MACE-MPA-0 (machine-learned potential) run on LaInS2 in R-3m, #166 finished: atomic volume = 30.0 Å3/atom
DFT-r2SCAN run on LiSnP in P63mc, #186 finished: ρ_calc = 4.191 g/cm^3, mean nearest-neighbour (NN) spacing = 2.757 Å, unit-cell edge length a = 4.828 Å, lattice constant c = 6.149 Å, avg. NN distance at the Sn site (10 neighbors) = 3.021 Å
HSE06@PBE run on AlAsO4 in I-4, #82 finished: calculated minimum vertical band gap = 6.553 eV
DFT-r2SCAN run on CaSr3Zn2 in P4mm, #99 finished: phonon-induced electrical resistivity parallel to the basal plane at 300 K = 27.61 micro-ohm cm, phonon-induced electrical resistivity in the c direction at 300 K = 25.54 micro-ohm cm, total EPC strength λ = 0.284, electron mean free path (EMFP) at 300 K = 8.259 nm
rVV10 run on CuC4N2H4Cl2 in C2/m, #12, external pressure of 3 GPa finished: atomic volume = 10.5 Å3/atom; vs observed: CuC4N2H4Cl2 (C2/m) at ambient pressure: volume = 11.66 Å³/atom (293 K, diffraction)
HSEsol run on LiLaOS in P4/nmm, #129 finished: calculated VBM–CBM gap = 4.07 eV
PET-OMat-S (machine-learned potential) run on SrPdSn2Si in I4mm finished: min. optical phonon freq. at Γ (imag. as negative) = 82.18 1/cm
DFT-HSE06 run on IrCu3Ag2 in P-3m1, #164 finished: electronic DOS in a window of about ±0.2 eV centered on the Fermi energy = 0.401 states/eV per atom, G_H = 52.13 GPa, aggregate Young's modulus Y (VRH) = 139.2 GPa, stiffness matrix element C11 = 255.8 GPa, stiffness matrix element C12 = 116.2 GPa, stiffness matrix element C13 = 81.04 GPa
DFT-PBEsol run on Zr3NbV4Ge4 in I4mm, #107 finished: formation energy = -0.68 eV atom⁻¹
DFT-PBEsol run on Sr2CuAuO4 in P4/mmm, #123 finished: electronic DOS in a window of about ±0.2 eV centered on the Fermi energy = 0.819 states/eV per atom, spin polarization near the Fermi level = -14.42 %, G_H = 33.29 GPa, aggregate Young's modulus Y (VRH) = 88.67 GPa, stiffness matrix element C11 = 181.6 GPa, stiffness matrix element C12 = 41.90 GPa
DFT (LDA) run on Li3Ga in Fm-3m, -2.4% biaxial strain in the (110) plane finished: min. optical phonon freq. at Γ (imag. as negative) = 227.0 1/cm
OFR2 run on LaYSnSe in R3m, #160 finished: electronic DOS in a window of about ±0.2 eV centered on the Fermi energy = 0.361 states/eV per atom, avg. Fermi velocity v_F = 3.894 10⁵ m/s
DFT-r2SCAN run on Ta3AlC2 MAX phase, +1.5% strain along [1-100], no Poisson relaxation (remark: without LO-TO splitting) finished: highest-frequency Γ mode without LO–TO splitting = 686 1/cm
HISS run on HfPdAgSn in F-43m, #216 finished: electronic DOS in a window of about ±0.2 eV centered on the Fermi energy = 0.280 states/eV per atom, avg. Fermi velocity v_F = 8.620 10⁵ m/s, G_H = 24.95 GPa, aggregate Young's modulus Y (VRH) = 70.68 GPa, stiffness matrix element C11 = 145.5 GPa, stiffness matrix element C12 = 139.6 GPa
MS1 run on Sr2ZnO2ClBr in I4mm finished: atomic volume = 19.8 Å3/atom
HSE12s run on Nb2Mo3N5 in P-6m2, #187, at the lattice parameters of W2Mo3N5 finished: electronic DOS in a window of about ±0.2 eV centered on the Fermi energy = 0.314 states/eV per atom
DFT (LDA) run on MgHg5Se4Te2 in P3m1, #156 finished: formation energy = -0.31 eV atom⁻¹
r2SCAN+SOC run on Al6N2P3As in P3m1, #156 finished: atomic volume = 17.2 Å3/atom
r2SCAN+SOC run on LaPtGa3 in I4mm, #107 finished: electronic DOS in a window of about ±0.2 eV centered on the Fermi energy = 0.419 states/eV per atom
DFT-HSE06 run on RbNbO3 in R3m, #160, at the lattice parameters of KNbO3 finished: calculated minimum vertical band gap = 4.160 eV
DFT-HSE06 run on LuF3 in P-3m1 finished: calculated VBM–CBM gap = 9.41 eV
DFT (LDA) run on AgHg2GaTe4 in I-42m, #121, biaxial ε_∥ = +2.4%, (001) plane finished: strain energy E_s = 4.885 meV/atom, average in-plane stress (tensile positive) = 1.032 GPa
DFT-r2SCAN run on SrLaPSe in R3m, #160 finished: electron band mass = 0.39 m_0
DFT-PBEsol run on BaCaIr2Ge6 in Amm2, #38 finished: min. optical phonon freq. at Γ (imag. as negative) = 77.19 1/cm
DFT-PBEsol run on CdGa2Te2Se2 in C2 finished: Ga–neighbour distance averaged over the 2 closest atoms = 2.440 Å
DFT (LDA) run on Li4OI2 in I4/mmm, #139 finished: calculated VBM–CBM gap = 4.17 eV
SCAN0 run on KSiH3 in P21/m, #11 finished: calculated minimum vertical band gap = 3.875 eV
DFT-PBEsol run on HgZn2S3 in P63mc, #186 finished: stiffness matrix element C13 = 48.01 GPa, stiffness matrix element C33 = 137.7 GPa, stiffness matrix element C44 = 22.34 GPa, Hill-averaged Poisson ratio = 0.336, polycrystalline P-wave velocity = 4.309 km/s, polycrystalline transverse sound velocity = 2.142 km/s
r2SCAN+D3(BJ) run on Mo3SSe4Te in Cm, #8 finished: hole eff. mass (directional harmonic avg.) = 0.969 m_0
r2SCAN+SOC run on YSc2In3Te4S2 in C2, #5 finished: hole eff. mass (directional harmonic avg.) = 0.359 m_0
SevenNet-l3i5 (machine-learned potential) run on GaSb3As4 in P-3m1, #164 finished: atomic volume = 24.3 Å3/atom
DFT-r2SCAN run on Cr3WCu4Al4 in I4mm, #107 finished: atomic volume = 12.8 Å3/atom